Computed values

| formula | space group | case | functional | calculated energy gap [eV] | expt. |
|---|---|---|---|---|---|
| Al2GaN3 | Immm | - | evGW0@r2SCAN | 4.52 | Al2GaN3 (alloy, P63mc): band gap 4.87 eV (film, optical transmittance and reflectance) |
| Zr4C2SbS | P-6m2 | - | SG4 | 0.00 | - |
| Y3Cu2Zn4 | - | slab model of the (001) surface, ~8 Å thick, indexed on the ordered crystal's axes, outermost Y replaced by Lu | HSE12s | 0.00 | - |
| CaO4Cl2 | #68 | nanosheet, 1 layer thick | r2SCAN+D4 | 3.65 | - |
| Rb3RhH6 | #225 | - | HISS | 5.20 | - |
| HfPdCuSi2(100) surface | #119 | 7.5 Å thin film | r2SCAN+D3(BJ)-ATM+SOC | 0.00 | - |
| KAuCl2 | C2/m | (100) surface, 12.2 Å film | HISS+SOC | 5.45 | - |
| ZrSnSe4 | #31 | nanosheet, thickness of 2 layers | optB88-vdW | 0.00 | - |
| TaNi3 | - | slab model of the (0001) surface, thickness of about 13 Å, with substitution of the outermost Ni by Cu | HSE12 | 0.00 | - |
| CoCuPt2NiAl5 | #38 | - | HSE | 0.00 | - |
| MgHfPt2Sb2 | I-42d | - | GGA-PBEsol | 0.00 | - |
| Ga2Al2NP3 | Cm | - | HISS | 1.43 | - |
| Sr2Zn3O5 | #71 | - | GGA-PBEsol | 0.53 | - |
| eta-AuSn4(010) surface | #68 | 11.8 Å thin film | HSEsol | 0.00 | - |
| La2SnSe5 | #55 | - | HSE | 0.00 | La2SnSe5 (phase not stated): optical gap 1.65 eV |
| Sc5Co4Pd | P4/mmm | (110) surface, 4.3 Å film | HSE | 0.00 | - |